Computed values

Tl3AsS3 in No. 160, ε_biax = -2% in the (11-20) plane; DFT-PBEsol (remark: doubtful); ε(0): 26.3
MgZn2Te3 in No. 44; DFT-PBEsol; ε(0): 10.2
zincblende aluminum phosphide in No. 216, -4.5% [110] uniaxial strain; RPBE; ε(0): 10.3; vs experimental value: unstrained AlP (F-43m): static permittivity 9.8 (compilation)
ordered Sc0.25Ga0.5Al0.25N in No. 156, at 4 gigapascals; DFT-PBE; ε(0): 11.1